compound	symmetry	system	method	atomic volume [Å3/atom]	measured
orthorhombic Be$_{7}$Se$_{2}$I$_{10}$	C222	-	r2SCAN meta-GGA	28.3	-
orthorhombic U$_{2}$WOs$_{2}$	Cmcm	non-spin-polarized	r2SCAN meta-GGA	17.6	-
monoclinic Li$_{3}$Ni$_{4}$CrO$_{8}$	C2/m	-	r2SCAN meta-GGA	8.6	-
Sr2CuO4	I4/mmm	-	r2SCAN meta-GGA	13.0	-
rhombohedral TlI	R3m	-	r²SCAN+rVV10	44.9	TlI (Pm-3m): volume = 36.99 Å³/atom (diffraction)
RuK2SbO6	R-3	-	r2SCAN meta-GGA	15.0	-
monoclinic Cs$_{2}$ThO$_{3}$	C2/m	-	r²SCAN+rVV10	22.5	-
rhombohedral SrCu$_{2}$Ga	R$\bar{3}$m	-	GGA-PBE	21.3	volume = 20.96 Å³/atom (diffraction)
orthorhombic AsI$_{3}$	Fdd2	-	r²SCAN+D4	39.6	AsI3 (R-3): volume = 40.19 Å³/atom (diffraction)
tetragonal NpOCl$_{4}$	I4/m	-	r²SCAN+rVV10	25.9	-
triclinic Na$_{4}$CaO$_{3}$	P$\bar{1}$	-	r2SCAN meta-GGA	15.4	-
tetragonal Ta$_{4}$ReNi$_{4}$Os	P4mm	-	GGA-PBE	14.5	-
cubic Tl$_{2}$HgF$_{6}$	F$\bar{4}$3m	-	r2SCAN meta-GGA	19.4	-
tetragonal SrAgSi$_{3}$	I4mm	-	r2SCAN meta-GGA	19.8	-
cubic Mo$_{3}$As	Pm$\bar{3}$n	-	r2SCAN meta-GGA	15.0	-
cubic CeFeAu$_{6}$	Fm$\bar{3}$m	-	GGA-PBE	19.3	-
rhombohedral Sr$_{3}$Mn$_{2}$O$_{6}$	R$\bar{3}$m	-	r²SCAN+U	15.1	-
Ni2TmB2	C2/c	-	GGA-PBE	11.9	-
ZrCrB8	Pmmm	-	r2SCAN meta-GGA	9.4	-
CeCoSi	P4/nmm	-	r2SCAN meta-GGA	18.7	-
rhombohedral NaSn$_{2}$P$_{2}$	R$\bar{3}$m	-	rev-vdW-DF2	24.1	-
monoclinic Ca$_{4}$Zr$_{3}$Ta$_{2}$F$_{30}$	C2/m	-	PBE0	19.9	-
orthorhombic Bi$_{2}$NbBr$_{2}$	Immm	-	GGA-PBE	37.1	-
CaSiP	Cmcm	-	r2SCAN meta-GGA	22.9	-